DFT results

At the DFT (PBEsol) level, NiSbO<sub>4</sub> (I4<sub>1</sub>md) shows a volume of 10.5 Å³/atom. According to DFT (r2SCAN), LTO La<sub>2</sub>NiO<sub>4</sub> (at 10 GPa) (remark: doubtful) has a volume of 12.7 Å³/atom. As measured, La2NiO4 (Cmce) at ambient pressure has a volume of 13.46 Å³/atom (diffraction). At the DFT (r2SCAN) level, CuAu-ordered CuInS2 (P-4m2) (-1.6% biaxial strain in the (001) plane) shows an onset of strong absorption (10 per μm) of 1.988 eV, a reflectance at 589 nm of 26.27 %, a refractive index at 589 nm of 2.978, an extinction coefficient at 589 nm of 0.575, a refractive index at 193 nm of 2.301 and an extinction coefficient at 193 nm of 2.078. Experiment gives unstrained CuInS2 (chalcopyrite, I-42d) a refractive index of 2.6. According to HSE12s+SOC, CH4N2Te (P21212) has a calculated smallest direct gap of 2.738 eV. According to MACE-MPA-0 (machine-learned potential), lanthanum manganite (C2/m) (remark: not the ground state) has a volume of 12.6 Å³/atom. Experimentally, LaMnO3 (Pnma) has a volume of 12.24 Å³/atom (diffraction). According to DFT (PBEsol), the vanadium gallium oxide VGaO<sub>3</sub> (P6<sub>3</sub>/mmc) has a density of states within about 0.2 eV of the Fermi level of 0.927 states/eV per atom, a spin polarisation near the Fermi level of 99.98 % and a largest spin moment on one atom of 1.875 μB. According to DFT (r2SCAN), the niobium molybdenum silicide Nb<sub>2</sub>MoSi<sub>2</sub> (P4/mbm) has a formation energy of -0.60 eV/atom. At the OFR2 level, the indium tantalum niobium oxide In<sub>2</sub>TaNbO<sub>8</sub> (P2) shows a volume of 12.1 Å³/atom. According to r2SCAN+SOC, the Hf-Ga-Al compound Hf<sub>2</sub>GaAl<sub>3</sub> (R-3m) has a volume of 16.9 Å³/atom. At the DFT (r2SCAN) level, Ag<sub>2</sub>Ta<sub>2</sub>Se<sub>5</sub>S (Cm) (-1% uniaxial strain along [010]) shows a longest distance from S to its first shell of neighbours of 2.698 Å and a mean transverse strain of 0.207 %. According to PET-MAD-S 1.6 (machine-learned potential), InGa3BSb5 (R3m) (remark: without LO-TO splitting) has a highest zone-center phonon frequency of 535 cm-1. According to DFT (PBEsol), YZr4TiGe4 (P4/m) has a bulk modulus of 122 GPa. According to EV93, InTe2 (P-3m1) (+1% biaxial strain in the (10-10) plane, other dimensions held) has a density of states within about 0.2 eV of the Fermi level of 0.625 states/eV per atom and a mean Fermi velocity of 6.635 10⁵ m/s. According to TASK, Cu<sub>4</sub>ZnCdAl<sub>2</sub>Te<sub>8</sub> (Amm2) has a density of states within about 0.4 eV of the Fermi level of 0.469 states/eV per atom. At the DFT (PBEsol) level, the Hg-Ag compound Hg<sub>4</sub>Ag<sub>3</sub> (I4/mmm) shows a density of states within about 0.2 eV of the Fermi level of 0.314 states/eV per atom. At the hybrid DFT (HSE06) level, the cesium rubidium copper antimonide CsRb<sub>4</sub>CuSb<sub>2</sub> (R-3m) (+1.5% shear strain between [0001] and [1-100]) shows a calculated band gap of 1.33 eV.